GGA-PBEsol predicts that Ta2O5 (ditantalum pentoxide) [C2/m] (started as C2) has a D_calc of 5.848 g/cm^3, a mean nearest-neighbor separation of 1.878 Å, a unit-cell parameter a of 8.559 Å, a lattice parameter b of 6.726 Å, a unit-cell parameter c of 5.795 Å and a conventional unit cell angle β of 131.2 degrees. As measured, Ta2O5 (phase not stated) has a density of 8.02 g/cm³.

GGA-PBE gives Ba2AuGaO4 [P4/mmm] a computed band gap of 0.0 eV.

HSE06 predicts that YLu2ScO6 [R3] (+1% biaxial strain in the (11-20) plane) has a computed band gap of 5.8 eV.

GGA-PBE gives CrNbO4 (chromium orthoniobate) [I41md] an E_form of -2.4 eV/atom.

MACE-MPA-0 (machine-learned potential) predicts that MgCd2O3 [P-3m1] (-1% biaxial strain in the (0001) plane) has a wavenumber of the lowest-lying optical phonon at the Brillouin zone centre (negative if imaginary) of 89.65 cm^-1.

PBE+D3(BJ) predicts that Sn2S2SeTe [P3m1] (P3m1 order with 30% unlike pairs) has a volume per atom of 25 Å³ per atom.

rev-vdW-DF2 gives a sheet of WMo3SeTe7 an average DOS within approximately ±0.2 eV of the Fermi level of 0.248 states/eV per atom.

PET-MAD-S 1.6 (machine-learned potential) predicts that C11b Hf2Cu (+1.2% uniaxial strain along [001]) has a volume per atom of 18 Å³ per atom. Experiment gives unstrained Hf2Cu (I4/mmm) a volume of 18.64 Å³/atom (diffraction).

GGA-PBEsol predicts that a two-dimensional crystal of Ge3S2Te3Se (on the lattice of Sn3S2Te3Se) has a computed band gap of 0.0 eV.

PET-OMAD-S+D3(BJ) (machine-learned potential) gives Mo2SSe3 [Imm2] (+2% biaxial strain in the (010) plane, other dimensions held) a strain energy of 11.23 meV atom⁻¹ and a mean biaxial stress (tension positive) of 4.787 GPa.

r²SCAN predicts that Pb2CoVO6 [C2/m] has a net spin moment of 0.0 μB per atom.

GGA-PBEsol gives double perovskite Ba2LiOsO6 (-0.75% biaxial strain in the (111) plane) an average DOS within approximately ±0.2 eV of the Fermi level of 0.493 states/eV per atom.

PET-OMAD-S (machine-learned potential) gives a two-dimensional crystal of Hg2SnBr6 an E_form of -0.7 eV/atom.

HSE06@PBE predicts that MgZnHfSnO6 [R3] (+2.4% uniaxial strain along [0001], other dimensions held) has a computed direct band gap of 4.925 eV.

SCAN gives rock-salt yttrium monobismuthide [Fm-3m] an average DOS within approximately ±0.2 eV of the Fermi level of 0.137 states/eV per atom.

r²SCAN predicts that AlBN2 [R3m] (-2% biaxial strain in the (0001) plane) has a me* of 0.42 m₀.

GGA-PBEsol gives FeNiSi2 [Pmn21] (-3% biaxial strain in the (001) plane) a strain energy of 24.82 meV atom⁻¹ and a mean biaxial stress (tension positive) of -11.66 GPa.

r²SCAN gives RuNiCu3 [I4mm] (-2.4% biaxial strain in the (110) plane) an out-of-plane strain ε⊥ for the (110) orientation of 3.038 %.

GGA-PBEsol gives Mg2CdZn2Se5 [Imm2] a hole effective mass (harmonic mean over directions) of 0.367 m₀, a polycrystalline shear modulus in the Voigt-Reuss-Hill approximation of 19.11 GPa, a Young's modulus (Voigt–Reuss–Hill average) of 51.34 GPa, a Hill-averaged Poisson ratio of 0.343 and a longitudinal sound speed in the polycrystalline material of 4.185 km s⁻¹.

AM05 predicts that GaAlAs2 [P3m1] (-2% biaxial strain in the (0001) plane) (remark: without LO-TO splitting) has a maximum zone-center phonon frequency (no LO-TO splitting) of 367 cm^-1.

GGA-PBE predicts that Ba2BiNbO6 [P4/mmm] (at 6 GPa) has an average DOS within approximately ±0.2 eV of the Fermi level of 0.132 states/eV per atom.

r²SCAN gives KBiF4 [R-3m] (remark: doubtful) a hole effective mass (harmonic mean over directions) of 4.543 m₀.

GGA-PBEsol predicts that In3Te4 [Fd-3m] has a volume per atom of 34 Å³ per atom.

PBE+D3(BJ) gives BiNbSe4 [P-6m2] an E_form of -0.4 eV/atom.

r2SCAN+D3(BJ) gives H12CuSnN2O6 [P-1] (+3% biaxial strain in the (100) plane, other dimensions held) (remark: doubtful) a me* of 3.67 m₀.

PW91 gives Fe5Co3Ni2 [Cmmm] (+2% biaxial strain in the (001) plane) a net spin moment of 1.9 μB per atom.

MEAM (force field) gives MnCoNi2 [R3m] a volume per atom of 11 Å³ per atom.

PET-OMat-S (machine-learned potential) gives Mo [Im-3m] (+1.5% biaxial strain in the (001) plane) a volume per atom of 16 Å³ per atom. Experimentally, unstrained Mo (Im-3m) has a volume of 15.57 Å³/atom (diffraction).

GGA-PBEsol gives zinc-blende ZnSe [F-43m] (+2% biaxial strain in the (001) plane, other dimensions held) (remark: doubtful) a static k value of 11. In experiments on unstrained ZnSe (F-43m), the static permittivity is 9.2 (300 K).

LDA gives InCuO [P4322] (remark: doubtful: it includes the strain energy of another functional's geometry) an E_form of -0.5 eV/atom.

r²SCAN predicts that AlIn2N3 [P-3m1] has a me* of 0.14 m₀.

GGA-PBEsol predicts that Sn2HfZrO6 [Fm-3m] has an E_form of -2.5 eV/atom.